Computed values

crystal & symmetry & method & result & experimental value \\
\hline
AgGaSiS4 & I-4 & r2SCAN meta-GGA & electron density-of-states effective mass 0.31 mₑ; effective density of states in the conduction band at 300 K 4.4e+18 cm^-3; energy of the next conduction band above the lowest one 0.72 eV; hole effective mass 2.4 mₑ; density of states effective mass of holes 8.0 mₑ; effective DOS N_v (T = 300 K) 5.7e+20 cm^-3 & - \\
orthorhombic Na4RaBr6 & Cmcm, no. 63 & r²SCAN+rVV10 & E_f -1.97 eV atom⁻¹ & - \\
monoclinic RbAgCrTe3 & P21/m, no. 11 & r²SCAN+rVV10 & 5s orbital population per Te atom (occupied states) 1.8; tellurium 5s band centre (filled states only, Fermi level at zero) -10.86 eV; 5p orbital population per Te atom (occupied states) 4.6; tellurium 5p band centre (filled states only, Fermi level at zero) -2.30 eV & - \\
Fe3Co3Ge2 & Pmmm & r2SCAN meta-GGA & magnetization M 1.43 μB per atom & - \\
rhombohedral SrCaN & R3m, no. 160 & r²SCAN+rVV10 & avg. Bader charge (Sr) 1.10 e; avg. Bader charge (Ca) 0.94 e; avg. Bader charge (N) -2.04 e & - \\
monoclinic SrNiIn & C2/m, no. 12 & r2SCAN meta-GGA & colour parameter L* 77; CIELAB red-green coordinate a* 2; b* 4; C* (CIELAB color) 4 & - \\
rhombohedral Ag2Ga13 & R-3m, no. 166 & r2SCAN meta-GGA & Bader volume averaged over Ag sites 20.2 Å^3; Bader volume averaged over Ga sites 19.1 Å^3 & - \\
BaBSe3 & P21/c & r²SCAN+rVV10 & single-crystal elastic constant C44 7.3 GPa; single-crystal elastic constant C55 24.6 GPa; single-crystal elastic constant C66 21.6 GPa; single-crystal elastic constant C15 -0.6 GPa; single-crystal elastic constant C25 2.7 GPa; single-crystal elastic constant C35 0.0 GPa & - \\
orthorhombic Sr3Al2Si3 & Cmcm, no. 63 & r2SCAN meta-GGA & hyperbolic window width 0.00 eV; mean imaginary part of the interband dielectric function from 800 to 2500 nm 17 & - \\
orthorhombic Mg6GaSn & Amm2, no. 38 & r2SCAN meta-GGA & theoretical electronic band gap 0.00 eV & - \\
orthorhombic V6MoGe & Cmmm, no. 65 & r2SCAN meta-GGA & bare Drude plasma energy 3.81 eV; lowest unscreened intraband plasma energy over electric-field directions 2.84 eV; energy of the lowest plasmon mode 20.76 eV; percentage of solar radiation absorbed by an opaque slab 39 %; daylight transmittance of a 10 nm film 18 %; hyperbolic window width 0.00 eV & - \\
tetragonal NdBi2O4Br & P4/mmm, no. 123 & r2SCAN meta-GGA & Pugh ratio (K/G) 1.88; longitudinal wave speed c_L 3.86 km/s; transverse wave speed c_T 2.15 km/s; mean acoustic wave velocity 2.39 km/s; Debye temperature θ_D 271 K; lower limit of lattice thermal conductivity 0.66 W/(m·K) & - \\
NbS3-I & - & GW (G₀W₀@r²SCAN) & theoretical smallest direct gap 1.37 eV; spectral weight of the quasiparticle peak at the VBM 0.74; renormalisation factor Z at the conduction-band minimum 0.75; theoretical SOC-corrected band gap 1.10 eV; theoretical SOC-corrected minimum direct gap 1.37 eV & band gap = 1.0 eV (photoconduction edge); NbS3 (type II, P21/m): band gap = 0.38 eV (Peierls gap 2Δ of the charge-density-wave state) \\
monoclinic Na7BiO6 & C2/m, no. 12 & r2SCAN meta-GGA & energy above the convex hull 15 meV per atom; cohesive energy (E_coh) 3.38 eV atom⁻¹; crystal density 4.02 g/cm³; SOC-corrected formation energy -1.429 eV atom⁻¹ & - \\
hexagonal DyCuCd & P-62m, no. 189 & r2SCAN meta-GGA & reflectance at 450 nm 56 %; reflectance at 550 nm 53 %; reflectance at 633 nm 47 %; reflectance at 650 nm 47 % & - \\
Cu3Au-type TiZn3 & - & r2SCAN meta-GGA & interband part of Im ε(ω) at a photon energy of 3 eV 12; interband part of Im ε(ω) at a photon energy of 5 eV 18 & - \\